| Crystal | Space group | System | Method | Remark | Result | observed |
|---|---|---|---|---|---|---|
| HfTiW2Si4 | No. 47 | - | r2SCAN+SOC | - | density of states within about 0.2 eV of the Fermi level 0.492 states/eV per atom | - |
| SrCaFeH6 | No. 216 | - | PBEsol | - | Poisson's ratio (Hill average) 0.231; longitudinal speed of sound in a polycrystal 5.647 km/s; transverse speed of sound in a polycrystal 3.338 km/s; elastic Debye temperature 508.2 K | - |
| TiSb3P | No. 6 | ε_[010] = +2%, uniaxial | r2SCAN | - | density of states within about 0.2 eV of the Fermi level 0.624 states/eV per atom; uniaxial stress, positive in tension 0.964 GPa | - |
| Mn3Co2IrSi6 | No. 12 | - | SevenNet-0 (machine-learned potential) | - | volume 11 Å³ per atom | - |
| Mo2In2C | P63/mmc | -1% biaxial strain in the (0001) plane | r2SCAN | - | density of states within about 0.2 eV of the Fermi level 0.422 states/eV per atom; energy relative to the unstrained cell 3.049 meV/atom; mean in-plane stress, positive in tension -2.856 GPa | - |
| FeIr3 | No. 221 | cell parameters taken from UIr3 | HSE06 | - | net magnetic moment 1.2 μB per atom | - |
| CrRuP | No. 62 | - | rSCAN | doubtful: the gap is so narrow that the bands may be crossed or inverted | computed smallest direct gap 0.259 eV | - |
| HfScIr2 | No. 131 | ε_[100] = +3.6%, uniaxial | r2SCAN+SOC | - | volume 17 Å³ per atom | - |
| CsNa2TaSe3O | No. 8 | pressure: 1 GPa | HSE06 | - | lattice constant a 9.179 Å; lattice constant b 10.26 Å; lattice constant c 5.926 Å; density 4.525 g/cm³; mean distance to the nearest neighbour 2.351 Å; shortest distance from O to its first shell of neighbours 1.783 Å | - |
| W2MoS4Te2 | Cm | -2% uniaxial strain along [010] | r2SCAN+D3(BJ) | - | mean electron effective mass 0.62 electron masses | - |
| Zr6AgSn | No. 200 | - | PBEsol | - | Poisson's ratio (Hill average) 0.277; longitudinal speed of sound in a polycrystal 4.998 km/s; transverse speed of sound in a polycrystal 2.776 km/s; elastic Debye temperature 333.7 K | - |
| CsAlS2 | No. 15 | - | HSE06 | - | computed smallest direct gap 4.511 eV; hole mass (harmonic mean over directions) 1.899 m_e | - |
| zinc diphosphide | No. 160 | +1% biaxial (11-20) strain at constant perpendicular cell length | r2SCAN | - | mean distance to the nearest neighbour 2.434 Å; shortest distance from Zn to its first shell of neighbours 2.620 Å; longest distance from Zn to its first shell of neighbours 2.716 Å | - |
| YAl2CNO | R-3m | - | PBEsol | - | formation energy -1.6 eV per atom | - |
| PbTiGeO5 | C2/c | at 4 GPa | HSE06 | - | onset of strong absorption (10 per μm) 3.790 eV; reflectance at 589 nm 15.48 %; refractive index at 589 nm 2.297; extinction coefficient at 589 nm 0.000; refractive index at 193 nm 2.277; extinction coefficient at 193 nm 0.938 | - |
| SnSi4CGe4 | No. 119 | - | SevenNet-l3i5 (machine-learned potential) | - | volume 21 Å³ per atom | - |
| Ir2CuAl | No. 123 | - | vdW-DF-C09 | - | elastic Debye temperature 388.1 K | - |
| TiTa3Si2C6 | No. 156 | - | MACE-MPA-0 (machine-learned potential) | - | formation energy 0.0 eV per atom | - |
| ε-dititanium nitride | - | - | r2SCAN+D3(BJ) | - | volume 12 Å³ per atom | volume = 12.37 Å³/atom (diffraction) |
| Zr2TaNbGe2 | No. 71 | +2.4% biaxial (001) strain at constant perpendicular cell length | r2SCAN | - | computed band gap 0.0 eV | - |
| Pt2Ni2AgRu3 | Amm2 | - | r2SCAN | - | energy relative to the I4mm order -65.98 meV/atom | - |
| Mn2NiAl3 | No. 123 | - | PBEsol | - | net magnetic moment 0.7 μB per atom | - |
| C6H8N2O2 | P21/c | at 1 GPa | HSE12s | - | computed smallest direct gap 3.307 eV | - |
| SrAu2SnSe4 | I222 | at 4 GPa | HLE17 | - | computed smallest direct gap 0.629 eV | - |
| cadmium hexafluorozirconate | No. 163 | biaxial ε∥ = -1.5%, (0001) plane | CAM-B3LYP | - | computed smallest direct gap 11.35 eV | - |
| W2Rh2CoAl5 | No. 1 | atomic ordering with P1 symmetry | PET-OMat-S (machine-learned potential) | - | formation energy -0.5 eV per atom | - |
| Np2Te5 | No. 137 | ε_[110] = +0.5%, uniaxial | r2SCAN | - | net magnetic moment 1.0 μB per atom | - |
| Hf2Mn4Al3 | No. 164 | - | PBEsol | - | density of states within about 0.2 eV of the Fermi level 0.627 states/eV per atom; spin polarisation near the Fermi level -92.71 %; largest spin moment on one atom 1.408 μB; magnetocrystalline anisotropy (positive for an easy axis) 0.151 meV/atom; magnetocrystalline anisotropy per volume (positive for an easy axis) 1.752 MJ/m³; orbital moment of the most magnetic element 0.018 μB | - |
| Ba2LaRhO6 | No. 12 | - | BEEF-vdW | doubtful: it includes the strain energy of another functional's geometry | formation energy -2.3 eV per atom | - |
| HgInPTe | No. 160 | - | r2SCAN | - | volume 30 Å³ per atom | - |
| diiron silicide | No. 164 | ε_[0001] = +0.8%, uniaxial | LDA | - | density of states within about 0.2 eV of the Fermi level 0.648 states/eV per atom; spin polarisation near the Fermi level 38.56 %; largest spin moment on one atom 2.427 μB; magnetocrystalline anisotropy (positive for an easy axis) -0.044 meV/atom; magnetocrystalline anisotropy per volume (positive for an easy axis) -0.692 MJ/m³; orbital moment of the most magnetic element 0.016 μB | - |
| Ir3CuAl4 | No. 139 | I4/mmm site ordering, fraction of unlike pairs = 50% | OFR2 | doubtful: it includes the strain energy of another functional's geometry | formation energy -0.8 eV per atom | - |